DFT results

When CdS2Se2Zn3 [P3m1] (P = 6 GPa) is calculated with DFT-PBE, the lowest optical-branch frequency at the BZ center (negative for an imaginary mode) is 26.15 cm⁻¹.
We ran PW91 on a two-dimensional (2D) nanosheet of hafnium trisulfide and found that its electron affinity is 4.86 eV.
We ran DFT-PBEsol on CO2 [C2] (-4.5% biaxial strain in the (001) plane, other dimensions held) and found that its mean biaxial stress (tension positive) is -17.50 GPa.
We ran DFT-PBE on GeMoSi5W2 [Cm] and found that its DOS near E_F (about ±0.2 eV) is 0.110 states/eV per atom.
We ran BLYP on Mg2SSe [P3m1] and found that its atomic volume is 26.2 Å^3/atom.
We ran RPBE on titanium monocarbide [P63/mmc] and found that its DOS near E_F (about ±0.2 eV) is 0.119 states/eV per atom, its Hill-averaged shear modulus G_H is 78.13 GPa, its VRH Young's modulus is 205.7 GPa, its elastic constant C11 is 244.0 GPa, its elastic constant C12 is 190.0 GPa and its elastic constant C13 is 84.94 GPa. Experimentally, TiC (Fm-3m) has a shear modulus of 188 GPa (isotropic average). Experimentally, TiC (NaCl type, Fm-3m) has a Young's modulus of 451 GPa (298 K).
We ran DFT-PBE on hcp Ca [P63/mmc] (started as hcp) (remark: doubtful: it includes the strain energy of another functional's geometry) and found that its energy relative to the face-centred cubic (fcc) structure is -0.76 meV per atom.
When Ge2SnTe3 [Cm] is calculated with DFT-PBE, the atomic volume is 30.0 Å^3/atom.
We ran DFT-HSE06 on zirconium titanate [Cmmm] ((100)-plane biaxial strain: +1.6%) and found that its calculated minimum direct energy gap is 3.755 eV. Measurements on unstrained ZrTiO4 (alloy, Pbcn) find a band gap of 3.65 eV (diffuse reflectance at room temperature).
We ran Stillinger-Weber (force field) on CdHgTe2 [Pmc21] (ε_[100] = +3.6%, uniaxial) and found that its atomic volume is 34.3 Å^3/atom.
When a two-dimensional (2D) nanosheet of S3Sb4Se3 (ε_biax = +2% in plane) is calculated with PET-MAD-S 1.6+D3(BJ) (machine-learned potential), the total energy per atom referenced to zero strain is 3.894 meV per atom and the average in-plane stress (tensile positive) is 0.788 N/m.
We ran DFT (LDA) on cubic hafnia [Fm-3m] (remark: doubtful) and found that its average distance from each atom to its closest neighbor is 2.159 angstrom, its unit-cell parameter a is 4.985 angstrom and its average of the 8 shortest interatomic distances from the Hf site is 2.159 angstrom. Experimentally, HfO2 (Fm-3m) has a = 5.08 Å (cubic fluorite).
When Ni3Pd3Sn2 [Pmm2] is calculated with DFT-PBEsol, the E_form is -0.31 eV per atom.
When Ge2PdSrZn [I-4m2] (uniaxially strained by +3% along [100], zero transverse strain) is calculated with DFT-PBE (remark: doubtful), the DOS near E_F (about ±0.2 eV) is 0.354 states/eV per atom and the total energy per atom referenced to zero strain is 6.218 meV per atom.
We ran SevenNet-0 (machine-learned potential) on wurtzite magnesia (+5.4% [1-100]/[0001] shear strain) and found that its total energy per atom referenced to zero strain is 5.446 meV per atom and its shear stress is 2.635 GPa.
When KLaSn2O6 [P4/mmm] is calculated with DFT-PBE, the calculated energy band gap is 1.55 eV.
When T′-lanthanum cuprate [I4/mmm] (uniaxially strained by +3.6% along [110], zero transverse strain) is calculated with DFT-PBEsol (remark: doubtful), the DOS near E_F (about ±0.2 eV) is 0.139 states/eV per atom and the uniaxial tensile stress (negative in compression) is 9.857 GPa.
We ran DFT-PBEsol on B8CrMo [C2/m] (ε_[010] = +1.6%, uniaxial) and found that its unit-cell parameter a is 7.409 angstrom, its unit-cell edge length b is 2.935 angstrom, its unit-cell edge length c is 7.387 angstrom, its ρ_calc is 4.901 g/cm³, its average distance from each atom to its closest neighbor is 1.827 angstrom and its minimum first-shell coordination distance d_min of B is 1.742 angstrom.
We ran LAK on CdO3Zn2 [R3] (P = 5 GPa) and found that its atomic volume is 13.3 Å^3/atom.
When rock-salt niobium monocarbide [Fm-3m] is calculated with DFT-PBE, the atomic volume is 11.2 Å^3/atom. Experiment gives it a volume of 11.16 Å³/atom (diffraction).
When NiPd [R-3m] is calculated with DFT-PBEsol, the DOS near E_F (about ±0.2 eV) is 1.664 states/eV per atom, the mean Fermi velocity ⟨v_F⟩ is 2.820 10⁵ m/s, the spin polarisation near the Fermi level is -77.74 % and the maximum site-projected spin moment is 0.866 μB.
When diindium pentatelluride [I4/m] is calculated with PET-OMat-S (machine-learned potential), the atomic volume is 36.9 Å^3/atom. In the lab, In2Te5 (C2/c) shows a volume of 35.19 Å³/atom (diffraction).
When Zr3CN [R-3] (-2% biaxial strain in the (0001) plane) is calculated with PW91, the DOS near E_F (about ±0.2 eV) is 0.697 states/eV per atom.
When indium(III) nitride [P63/mmc] is calculated with DFT-HSE06, the calculated minimum direct energy gap is 0.354 eV. When InN (wurtzite, P63mc) is measured, the band gap is 0.69 eV (0 K).
We ran DFT-PBE on cassiterite (stannic oxide) and found that its atomic volume is 12.6 Å^3/atom. As measured, it has a volume of 11.97 Å³/atom (diffraction).
We ran BLYP on N5Nb2Ti2V [I4mm] ((100)-plane biaxial strain: +1%) and found that its DOS near E_F (about ±0.2 eV) is 0.580 states/eV per atom and its mean biaxial stress (tension positive) is 4.152 GPa.
When Al3Sb3Zr10 [P-62m] ((0001)-plane biaxial strain: +1.2%) is calculated with AM05, the DOS near E_F (about ±0.4 eV) is 0.646 states/eV per atom.
We ran BLYP on a two-dimensional (2D) nanosheet of STeTi (uniaxially strained by +3% along a shortest lattice vector) and found that its total energy per atom referenced to zero strain is 5.961 meV per atom and its uniaxial membrane stress (negative in compression) is 1.562 N/m.
We ran DFT-r2SCAN on Al2CoCu [P2/m] (remark: doubtful: it includes the strain energy of another functional's geometry) and found that its E_form is -0.12 eV per atom.
When FeCoB2 [I-4m2] is calculated with MACE-MPA-0 (machine-learned potential), the elastic constant C44 is 196.4 GPa.
When AlAsGaSb [R3m] ((0001)-plane biaxial strain: -2%) is calculated with DFT-PBE, the atomic volume is 25.9 Å^3/atom.
When Al3B2GaP6 [P31m] is calculated with PET-OMat-S (machine-learned potential) (remark: without LO-TO splitting), the highest phonon wavenumber at q = 0 (without LO–TO splitting) is 658 cm⁻¹.